Crystal, Symmetry, Case, Theory, Calculated band gap [eV], observed
Ti₃Sb, Pm3̄m, "(111) slab, 9.5 Å film", DFT-LDA, 0.00, "bulk Ti3Sb (Pm-3n): band gap = 0 eV (a metal, no gap)"